Simulation summary

PdV (P2/m, no. 10) by HSE06 hybrid DFT -> average volume per atom 13.7 Å³/atom
GaInMo2O8 (Imm2, no. 44) by HSE06 hybrid DFT -> average volume per atom 11.2 Å³/atom
Pt3In (Cmmm) by r2SCAN meta-GGA -> average volume per atom 16.3 Å³/atom; vs lab value: Pt3In (Pm-3m): volume 15.86 Å³/atom (diffraction)
Pb3MgS2Se2 (Pmm2, no. 25) by HSE06 hybrid DFT -> average volume per atom 26.0 Å³/atom